At the revPBE+D3(BJ) level, tetragonal AuCsCl3 perovskite (I4/mmm, no. 139) shows a V/N of 31 Å³/atom. As measured, it has a volume of 30.49 Å³/atom (diffraction).
According to rev-vdW-DF2, MgO (Fm-3m) (+0.8% uniaxial strain along [001]) has a V/N of 10 Å³/atom. Measurements on unstrained MgO (Fm-3m) find a volume of 9.34 Å³/atom (diffraction).
At the r2SCAN level, NaNCO (R3m) (at 4 GPa) shows a V/N of 12 Å³/atom. In the lab, NaNCO (R3m) at ambient pressure shows a volume of 13.93 Å³/atom (diffraction).
At the PBEsol level, NbSiAs (P4/nmm, no. 129) shows a V/N of 16 Å³/atom. In the lab, it shows a volume of 16.04 Å³/atom (diffraction).
According to r2SCAN, β′-AgMg (at 2.5 GPa) has a V/N of 17 Å³/atom. In experiments on AgMg (Pm-3m) at ambient pressure, the volume is 17.64 Å³/atom (diffraction).
At the PBEsol level, BN (F-43m, no. 216) (-2% (111) biaxial strain) shows a V/N of 6 Å³/atom. As measured, unstrained BN (F-43m) has a volume of 5.91 Å³/atom (diffraction).
According to r2SCAN, the Ta-Pt-Al compound Ta2PtAl5 (P4/mmm, no. 123) has a V/N of 16 Å³/atom.
At the r2SCAN level, the Ca-Pt compound CaPt5 (P6/mmm, no. 191) shows a V/N of 18 Å³/atom.
According to PBE+D3, GaAl2N3 (gallium aluminum nitride) (P3m1, no. 156) has a V/N of 11 Å³/atom.
At the rev-vdW-DF2 level, ordered Cd0.5Zn0.5S (P-4m2, no. 115) shows a V/N of 23 Å³/atom.
At the PBE level, L12-ordered CuAu3 shows a V/N of 17 Å³/atom. Experimentally, it has a volume of 15.58 Å³/atom (diffraction).
According to PBE, Sm-type Li has a V/N of 20 Å³/atom. Experimentally, it has a volume of 21.06 Å³/atom (20 K, diffraction).
According to LDA, K4Br3F (Pm-3m, no. 221) has a V/N of 30 Å³/atom.
According to r2SCAN, Cs2AgBiBr6 (cesium silver bismuth bromide) (Fm-3m, no. 225) has a V/N of 36 Å³/atom.
At the PBEsol level, InBNAs (R3m) shows a V/N of 15 Å³/atom.
According to PBE+D3, tetragonal CsO2 (I4/mmm) has a V/N of 25 Å³/atom. Experimentally, it has a volume of 24.55 Å³/atom (diffraction).
At the AM05 level, cubic TiC (at 6 GPa) shows a V/N of 10 Å³/atom. When TiC (Fm-3m) at ambient pressure is measured, the volume is 10.13 Å³/atom (diffraction).
According to PET-OMat-S (machine-learned potential), HfO2 (P3221) has a V/N of 25 Å³/atom. When HfO2 (P21/c) is measured, the volume is 11.53 Å³/atom (diffraction).
At the rigid-ion Morse (force field) level, delafossite AlCuO2 (R-3m, no. 166) shows a V/N of 10 Å³/atom. Experiment gives it a volume of 10.04 Å³/atom (diffraction).
According to GFN1-xTB (tight binding), fcc Ti (+0.8% (111) biaxial strain) has a V/N of 19 Å³/atom. Measurements on unstrained Ti (P63/mmc) find a volume of 17.66 Å³/atom (diffraction).
At the PET-OMat-S (machine-learned potential) level, α-AlF3 (R-3c, no. 167) (+1.5% (0001) biaxial strain) shows a V/N of 12 Å³/atom. When unstrained AlF3 (R-3c) is measured, the volume is 10.90 Å³/atom (diffraction).
At the PET-OMAD-S (machine-learned potential) level, ordered Mg0.75Cd0.25Ag (Im-3m, no. 229) shows a V/N of 18 Å³/atom.
According to PBE, TiSi2C3 (I-4m2, no. 119) (+2% (001) biaxial strain) has a V/N of 12 Å³/atom.
At the PBEsol level, NbP (niobium phosphide) (I4_1md, no. 109) shows a V/N of 16 Å³/atom.
According to PBE+D3, rock-salt NaF (Fm-3m, no. 225) (uniaxially strained by +1% along [111]) has a V/N of 12 Å³/atom. As measured, unstrained NaF (Fm-3m) has a volume of 12.44 Å³/atom (303 K, diffraction).
At the revPBE level, cadmoselite (CdSe) shows a V/N of 30 Å³/atom. When it is measured, the volume is 28.05 Å³/atom (diffraction).
At the LDA level, ordered Cd0.5Hg0.5S (P3m1, no. 156) (at 2 GPa) shows a V/N of 24 Å³/atom.
According to PBE, Ba2ZnN2 (barium zinc nitride) (I4/mmm, no. 139) has a V/N of 23 Å³/atom. As measured, Ba2ZnN2 (I4/mmm) has a volume of 22.51 Å³/atom (diffraction).
According to PBEsol, HfPtSi (hafnium platinum silicide) (F-43m, no. 216) (-1.2% (001) biaxial strain) has a V/N of 18 Å³/atom. In experiments on unstrained HfPtSi (Pnma), the volume is 15.91 Å³/atom (diffraction).
According to GFN1-xTB (tight binding), AlAs (aluminum arsenide) (-2.4% (110) biaxial strain) has a V/N of 21 Å³/atom. In the lab, unstrained AlAs (F-43m) shows a volume of 22.67 Å³/atom (diffraction).
At the PBEsol level, B2 ZrRu (Pm-3m) (at 6 GPa) shows a V/N of 16 Å³/atom. Experiment gives ZrRu (Pm-3m) at ambient pressure a volume of 17.16 Å³/atom (diffraction).
According to PBEsol, InN (indium nitride) (at 1.5 GPa) has a V/N of 15 Å³/atom. As measured, InN (P63mc) at ambient pressure has a volume of 15.39 Å³/atom (diffraction).